DFT results

1. BaMg<sub>2</sub>Au (R3m): r2SCAN meta-GGA average volume per atom 30 Å³/atom
2. InGaN<sub>2</sub> (P3m1), at 6 GPa: HSE06 hybrid DFT average volume per atom 13 Å³/atom
3. CoAsS (P213): PET-MAD-S 1.6 (machine-learned potential) average volume per atom 14 Å³/atom; vs lab value: CoAsS (Pca21): volume = 14.51 Å³/atom (diffraction)
4. Rh<sub>2</sub>Ni<sub>3</sub> (Immm), (100)-plane biaxial strain: -0.5%: r2SCAN meta-GGA average volume per atom 12 Å³/atom